- CdScAu in P-62m: PET-OMat-S (machine-learned potential) bulk elastic modulus 88 GPa
- Ta<sub>3</sub>V<sub>3</sub>N<sub>10</sub> in Amm2: DFT (r2SCAN) longest Ta–neighbour distance in the first coordination sphere 2.170 Å
- Ag<sub>2</sub>MnGeS<sub>4</sub> in I-4, spins up-up-down: hybrid DFT (HSE06) magnetic moment 0.21 μB/atom
- LaInS2 in R-3m, +1.5% biaxial strain in the (0001) plane: DFT (r2SCAN) hole effective mass (harmonic mean over directions) 0.390 m_0, total energy per atom referenced to zero strain 2.897 meV atom⁻¹, half-trace of the in-plane stress tensor (compression negative) 1.089 GPa
- InGa7Te2Se6 in P3m1: PET-OMAD-S+D3(BJ) (machine-learned potential) cell volume per atom 24.6 Å^3/atom
- C6Cl4O2 in P21/c: r2SCAN+D3(BJ) calculated band gap 1.54 eV
- Zr<sub>2</sub>RuSi<sub>3</sub> in P6<sub>3</sub>/mmc: DFT (r2SCAN) density 6.676 g/cm3, mean nearest-neighbour distance 2.628 Å, unit cell dimension a 5.167 Å, c-axis length 7.912 Å, average of the 6 shortest interatomic distances from the Ru site 2.496 Å
- wolframite NiWO<sub>4</sub>, spins up-up-down-down: hybrid DFT (HSE06) largest atomic spin magnetic moment 1.696 Bohr magnetons, total energy relative to the ferromagnetically initialised calculation -2.596 meV per Ni atom [lab value: NiWO4 (P2/c): ordered moment = 2.25 μB (for Ni, by neutron diffraction, on a single crystal)]